DFT results

crystal; symmetry; case; theory; atomic volume [Å³/atom]; lab value
CaCN2; R-3m; -1% biaxial strain in the (0001) plane; SevenNet-0 (machine-learned potential); 14.6; unstrained CaCN2 (R-3m): volume = 14.54 Å³/atom (diffraction)
Ag₂BaSe₄Ti; #23; -; DFT-PBEsol; 26.0; -
AlAs₃Ga₂; #119; +1% biaxial strain in the (001) plane; GFN1-xTB (tight binding); 23.4; -
NbS₂Se₂Tl₃; #42; -1.2% biaxial strain in the (001) plane; PET-MAD-S 1.6 (machine-learned potential); 29.8; -